Simulation summary

Ca₄Ru (space group Pm3̄m, no. 221) by DFT (PBEsol) -> formation energy from the elements 0.2 eV atom⁻¹
Y₂Sc₂Se₃S (space group Pm, no. 6), (001)-plane biaxial strain: -2% by DFT-LDA -> V/N 20 Å³/atom
Cu₂CdSnSeSTe₂ (space group Cm, no. 8) by DFT (PBEsol) -> minimum optical phonon frequency ω_min at the Γ point (imaginary modes negative) 43.79 cm^-1
CoIr3Sb4S4 (space group R3) by BLYP+U -> orientationally averaged effective hole mass (harmonic average) 0.497 mₑ
KBiW2O8 (space group I-4) by HSE06 hybrid DFT -> computed minimum direct band gap 4.718 eV
CuSiO₃ (space group Pmma, no. 51) by rVV10 (remark: not the ground state) -> minimum optical phonon frequency ω_min at the Γ point (imaginary modes negative) 48.23 cm^-1
CdBeSSe (space group Pmn2₁, no. 31), (001)-plane biaxial strain: +2.4% by r2SCAN meta-GGA -> εs 9
ordered Sr₀.₅Ca₀.₅O (space group P4/nmm, no. 129), 2:2 superlattice by PBEsol+D3(BJ) (remark: doubtful) -> electron effective mass 0.54 mₑ
La₂In₃Sn (space group Cm, no. 8) by DFT (PBEsol) -> V/N 27 Å³/atom
ordered PbSi₀.₂₅Ge₀.₇₅ (space group P3m1, no. 156), (101̄0)-plane biaxial strain: -0.75% by DFT (PBEsol) -> V/N 31 Å³/atom
Mn₂FeB₂ (space group Cmmm, no. 65) by PET-OMat-S (machine-learned potential) -> V/N 9 Å³/atom
Sb₃Se₂ (space group R3̄m, no. 166) by DFT-LDA -> computed band gap Eg 0.0 eV
LiIn₂NbO₆ (space group R3, no. 146) by SevenNet-0+D3(BJ) (machine-learned potential) -> V/N 12 Å³/atom
RbCsIn₂Se₄ (space group P6̄m2, no. 187), constrained to the RbCsSc₂Se₄ lattice by DFT (PBEsol) -> εs 13
CaF2 (space group Fm-3m), -1.5% uniaxial strain along [111] by r2SCAN meta-GGA -> a 5.442 Å, theoretical density 3.218 g/cc, mean nearest-neighbour distance 2.335 Å, shortest F–neighbor distance in the first coordination shell 2.335 Å, largest F–ligand distance in the first coordination shell 2.364 Å, mean strain normal to the load axis 0.493 % [experiment: CaF2 (Fm-3m): a = 5.46 Å (host lattice for dilute Eu2+ doping); unstrained CaF2 (Fm-3m): density 3.18 g/cm³ (natural)]
BaHgSn (space group P6̄m2, no. 187) by WC -> formation energy from the elements -0.8 eV atom⁻¹
HgPAs (space group R3m) by RPA@r2SCAN (remark: doubtful: it includes the strain energy of another functional's geometry) -> formation energy from the elements 0.0 eV atom⁻¹
NaMoCl₆ (space group R3̄, no. 148), uniaxial strain ε = +3% along [0001] by PET-OMat-S (machine-learned potential) -> V/N 28 Å³/atom
RbAlSbH (space group P3m1, no. 156) by DFT (PBEsol) -> K0 27 GPa
Cu₂CdGeS₂Se₂ (space group Fmm2, no. 42), (001)-plane biaxial strain: -1.2% by DFT (PBEsol) (remark: doubtful: the gap is so narrow that the bands may be crossed or inverted) -> computed minimum direct band gap 0.140 eV
K₂Li₂SSe (space group P4mm, no. 99) by DFT (PBEsol) -> stiffness matrix element C33 42.79 GPa, stiffness matrix element C44 15.05 GPa, Hill-averaged Poisson ratio 0.240, speed of sound (longitudinal, polycrystalline) 4.535 km s⁻¹, shear sound speed (polycrystalline) 2.652 km s⁻¹, θD from elastic constants 311.0 K
SrPtGe₃ (space group I4mm, no. 107), uniaxial [001] strain of +3.6%, laterally clamped by PET-MAD-S 1.6 (machine-learned potential) -> total energy per atom referenced to zero strain 10.22 meV per atom, axial stress under uniaxial loading (tensile positive) 4.303 GPa
La7In (space group Fm-3m), +3% uniaxial strain along [110] by DFT (PBEsol) -> average DOS within approximately ±0.2 eV of the Fermi level 1.284 states/eV per atom, total energy per atom referenced to zero strain 3.894 meV per atom, axial stress under uniaxial loading (tensile positive) 1.326 GPa
LuSc₃C₂F₄ (space group Cm, no. 8) by r2SCAN+D3(BJ) -> theoretical density 5.086 g/cc, mean nearest-neighbour distance 2.221 Å, a 14.26 Å, lattice parameter b 3.307 Å, unit-cell edge length c 5.724 Å, conventional unit-cell parameter β 97.65 °
Li2GeSe3 (space group Imm2) by DFT-LDA -> orientationally averaged effective hole mass (harmonic average) 0.870 mₑ
CsBaSrO₆I (space group R3, no. 146) by r2SCAN meta-GGA (remark: doubtful) -> computed minimum direct band gap 3.100 eV
Ca₄AsS₂Cl (space group I4/mmm, no. 139) by MACE-MPA-0 (machine-learned potential) -> K0 51 GPa
TaNi₆Cd (space group P4/mmm, no. 123) by HISS -> average DOS within approximately ±0.2 eV of the Fermi level 0.347 states/eV per atom
LiYS₂ (space group R3̄m, no. 166) by HSE06 hybrid DFT -> computed band gap Eg 2.9 eV
MnGa4 (space group Im-3m) by HSE06 hybrid DFT -> average DOS within approximately ±0.4 eV of the Fermi level 0.233 states/eV per atom, largest single-site spin moment (m_max) 2.998 μB [experiment: ordered moment 0.8 μB (cubic PtHg4 type, for Mn, 1.5 K, neutron powder diffraction)]
ZrSnS₃Te (space group P3m1, no. 156) by optB88-vdW -> minimum optical phonon frequency ω_min at the Γ point (imaginary modes negative) 22.71 cm^-1
Au₃Cu₂ (space group Immm, no. 71) by MVS -> average DOS within approximately ±0.2 eV of the Fermi level 0.251 states/eV per atom